Computed values

Crystal & Space group & System & Theory & Remark & Calculated smallest valence-to-conduction band gap at the same k-point [eV] & expt. \\
\hline
cubic K$_{3}$InCl$_{6}$ & Fm$\bar{3}$m & - & GGA-PBEsol & - & 3.684 & - \\
monoclinic AlB$_{5}$P$_{6}$ & Cm & +1.6% uniaxial strain along [100] & GGA-PBE & - & 1.497 & - \\
CoNbS$_{4}$ & - & ultrathin sheet, +1.5% uniaxial strain along a shortest lattice vector, other dimensions held & HSE & doubtful: the step to a band edge, which was taken from another method's bands, may not hold here & 1.200 & - \\
Mg3CdZn4O8 & Pm & -2% uniaxial strain along [001] & PBE+D4 & - & 0.894 & - \\
orthorhombic AgLiS & Cmcm & -2% biaxial strain in the (010) plane & HSE06@PBE & - & 2.338 & - \\
hexagonal MoSSe & P$\bar{6}$m2 & +1% uniaxial strain along [11-20] & LDA & - & 0.739 & - \\
monoclinic HfZrO$_{4}$ & Pc & +1.6% uniaxial strain along [010] & HSE06@PBE & - & 6.255 & - \\
W$_{2}$S$_{3}$Se & - & ultrathin sheet, +0.5% uniaxial strain in its plane, at right angles to a shortest lattice vector & HSE & - & 2.422 & - \\
orthorhombic AgZnF$_{3}$ & Cmcm & at 16 GPa & GGA-PBE & - & 1.423 & - \\
tetragonal PbAl$_{2}$ZrO$_{6}$ & P4/mmm & - & HSEsol & - & 3.892 & - \\
Bi2Te2S & R-3m & +3.6% biaxial strain in the (0001) plane, other dimensions held & HSE & - & 0.347 & unstrained Bi2Te2S (R-3m): band gap = 0.22 eV (polycrystal, from the Seebeck coefficient against temperature) \\
tetragonal LaOCl & - & - & HSE06@PBE & - & 6.388 & - \\